Computed values

compound, space group, case, lab value, method, remark, electron affinity [eV]
K2TiF6, P-3m1, "(10-10) surface, 19.8 Å film", -, DFT (PBE), -, 2.41
MoS2, -, "2D form, +1.2% in-plane biaxial strain", -, revTPSS, -, 4.34
(001)-oriented NaCl-type LiH surface, -, 4.0 Å thin film, -, DFT (r2SCAN), -, 1.54
HfZrS4, "C2/m, monoclinic", "2D form, number of layers: 1", -, PBE+D3(BJ), -, 5.24
(11-20)-oriented GaAlN2 surface, "P3m1, trigonal", 7.9 Å thin film, -, PBE+D3, -, 3.53
(100)-oriented HgTeWO6 surface, "P-42_1m, tetragonal", 5.3 Å thin film, -, HSE06@PBE, -, 3.86
(11-20)-oriented ScZnAlO4 surface, "R3m, rhombohedral", 6.4 Å thin film, -, DFT (PBEsol), -, 3.01
Na4ZnCdS4, I222, "(001) surface, 10.9 Å film", -, DFT (r2SCAN), -, 2.31
(100)-oriented In2AlAs2Sb surface, "Imm2, orthorhombic", 6.5 Å thin film, -, DFT (LDA), -, 4.68
CuPt-ordered GaAlAs2, R3m, "(11-20) surface, 10.1 Å film", -, DFT (LDA), -, 4.51
TiSTe, -, "neutral antisite Te on the Ti sublattice (TeTi) in a sheet, in-plane strain εxx = εyy = +3%, 36 atoms per cell", -, HSE03, doubtful, 4.77
(100)-oriented ZrTiO4 surface, "I-4m2, tetragonal", 3.9 Å thin film, -, DFT (PBE), -, 3.59
InGaN2, -, "(11-20) thin film, slab thickness of about 8 Å, indexed in the ordered cell, In atoms nearest the surface replaced with Al", -, DFT (PBE), -, 4.59
greenockite (CdS), -, "(11-20) surface plane, 4.1 Å thin film", "CdS (P63mc): electron affinity 4.8 eV (single crystal, photoemission)", DFT (PBEsol), -, 3.79
(11-20)-oriented InGa2SbAs2 surface, "P3m1, trigonal", 8.6 Å thin film, -, DFT (LDA), -, 4.10
orthorhombic SnSe, "Pnma, orthorhombic", "2D form, number of layers: 1", "SnSe (orthorhombic (GeS-type, Pnma)): electron affinity 4.03 eV ((100) face, photoemission plus optical absorption)", hybrid DFT (HSE06), "doubtful: the k-points may have missed a band edge, or a crossing of bands", 3.16
(001)-oriented GeSiO4 surface, "P-42_1m, tetragonal", 11.2 Å thin film, -, PBE+D3, -, 5.44
monoclinic HfO2, P21/c, "(001) surface, 5.3 Å film", HfO2 (phase not stated): electron affinity 2.7 eV, hybrid DFT (HSE06), doubtful: a label or description may not fit the structure that was computed, 2.32
Pt3SeS5, -, sheet, -, DFT (PBEsol), doubtful, 4.61
TiO2-II, Pbcn, "(100) surface, 9.1 Å film", "TiO2 (phase not stated): electron affinity 4.2 eV (approximate, solar cell photoanode)", DFT (PBEsol), -, 5.35
WSe2, -, 2D form, -, optB88-vdW, -, 3.66
HfZrN2I2, "R3m, rhombohedral", "2D form, number of layers: 1", -, HSEsol, doubtful, 4.01
Bi2Sb2SeTe5, "C2/m, monoclinic", "2D form, 2 monolayers", -, r2SCAN+D3(BJ), -, 4.48
(11-20)-oriented Cd2SeTe surface, "P3m1, trigonal", 4.4 Å thin film, -, DFT (r2SCAN), -, 3.39